Computed values

When GaAl3P3Sb (space group Cm) (-1% uniaxial strain along [010]) is calculated with GFN1-xTB (tight binding), the lowest zone-centre optic mode frequency (negative when imaginary) is 30.20 cm⁻¹. When bismuth selenobromide (BiSeBr) (space group P2_1/m) (+2.25% shear strain between [010] and [100]) is calculated with HSE06+D3, the calculated Eg (direct) is 2.340 eV, the elastic strain energy is 0.219 meV per atom and the σ_shear is 0.092 GPa. Experiment gives BiSeBr (Pnma) a smallest direct gap of 1.54 eV (film, room-temperature photoluminescence peak). We ran r2SCAN+D3(BJ) on Pt2TiSSe5 (space group P3m1) and found that its formation energy per atom is -0.73 eV per atom. When NbMo2TiC2 (space group Pm) is calculated with DFT-PBEsol, the electron-phonon resistivity at 300 K is 24.6 uOhm cm. When Au2Br3Cl (space group Pm) (at 8 GPa) is calculated with DFT (LDA), the calculated band-gap energy is 0.00 eV. We ran DFT-HSE06 on Sc2Sr3O6 (space group I4/mmm) (+1.2% biaxial strain in the (001) plane) and found that its calculated band-gap energy is 4.09 eV. When Al2SSe2 (space group Cc) (+2% biaxial strain in the (010) plane) is calculated with DFT (LDA), the elastic strain energy is 3.944 meV per atom and the average in-plane stress (σxx + σyy)/2 (tensile > 0) is 1.397 GPa. We ran SCAN on BeAg2GeS4 (space group I-42m) (remark: doubtful: it includes the strain energy of another functional's geometry) and found that its formation energy per atom is -0.50 eV per atom.